First-principles data

At the r2SCAN meta-GGA level, orthorhombic Ga3 La1 in Pmmn shows a density of states N(E) averaged over approximately E_F ± 0.2 eV of 0.248 states/eV per atom.
At the r2SCAN meta-GGA level, scheelite-type barium molybdate (+2.4% uniaxial strain along [100]) (remark: without LO-TO splitting) shows an ω_max(Γ) of 906 cm-1. When unstrained BaMoO4 (I41/a) is measured, the highest zone-centre phonon is 892 cm⁻¹ (spontaneous Raman).
At the HSE12 level, monoclinic Al2 Cd1 Se2 Te2 in C2 shows a theoretical VBM–CBM gap of 2.70 eV.
According to r2SCAN+D4, tetragonal Cu2 Ga1 In1 Se4 in I-4 has a cell volume per atom of 24.5 Å^3/atom.
At the r2SCAN meta-GGA level, Ba2Cu2ZnO2Se2 in I4/mmm shows a cell volume per atom of 18.5 Å^3/atom.
At the MACE-MPA-0 (machine-learned potential) level, hexagonal C2 N3 V2 W3 in P-6m2 shows a formation energy of -0.33 eV/atom.
According to HSE06 hybrid DFT, monoclinic C4 Ge1 Si4 Sn1 in Cm has a cell volume per atom of 13.0 Å^3/atom.
According to r2SCAN meta-GGA, rhombohedral Cl6 Rb1 Re1 in R-3 (-1% biaxial strain in the (10-10) plane) has a net magnetic moment μ of 0.25 μB per atom.